{"compound": "In2SeS", "system": "2D form", "method": "EV93", "calculated widest DOS gap near the Fermi level EF [eV]": 2.016, "calculated energy gap between occupied and unoccupied states [eV]": 2.016}
{"compound": "Ca3MgO4", "space_group": "P4/mmm", "system": "neutral O vacancy (next to 2 Ca and 4 Mg), 32-atom cell", "method": "HSE06 hybrid DFT", "calculated widest DOS gap near the Fermi level EF [eV]": 2.781, "calculated energy gap between occupied and unoccupied states [eV]": 1.740}
{"compound": "Ag2GeS3", "space_group": "Cm", "system": "Cd substituting for Ag, 1 in 12", "method": "HSE06 hybrid DFT", "remark": "doubtful: a missing or small moment may come from starting with too little spin, or none", "calculated widest DOS gap near the Fermi level EF [eV]": 1.109, "calculated energy gap between occupied and unoccupied states [eV]": 0.000, "lab value": "Ag2GeS3 (Cmc21): optical gap 2.04 eV (extrapolated as for an indirect gap, at an unstated temperature, by diffuse reflectance, on a polycrystalline sample)"}
{"compound": "Bi2Sb2S3Se3", "system": "neutral selenium vacancy (V_Se) (next to 3 Bi and 2 Sb) in a sheet, supercell size: 30 atoms", "method": "HSE06 hybrid DFT", "calculated widest DOS gap near the Fermi level EF [eV]": 1.126, "calculated energy gap between occupied and unoccupied states [eV]": 1.126}